L12 ZrPt3 (Pm-3m): theory against experiment

Lattice constant a: calculated: r²SCAN 4.022 Å; GGA-PBEsol 3.992 Å | expt.: 3.99 Å
Volume: calculated: MS-B86bl 16.02 Å³/atom; WC 16.07 Å³/atom; GGA-PBEsol 15.96 Å³/atom; vdW-DF2 18.08 Å³/atom; HSE 16.11 Å³/atom; LDA 15.64 Å³/atom; OFR2 16.07 Å³/atom; r²SCAN 16.27 Å³/atom; PET-OMAD-S (machine-learned potential) 15.94 Å³/atom; GGA-PBE 16.56 Å³/atom; TM 16.04 Å³/atom; SevenNet-l3i5 (machine-learned potential) 16.67 Å³/atom; optB88-vdW 16.6 Å³/atom; r2SCAN+rVV10 16.18 Å³/atom | expt.: 15.88 Å³/atom (diffraction)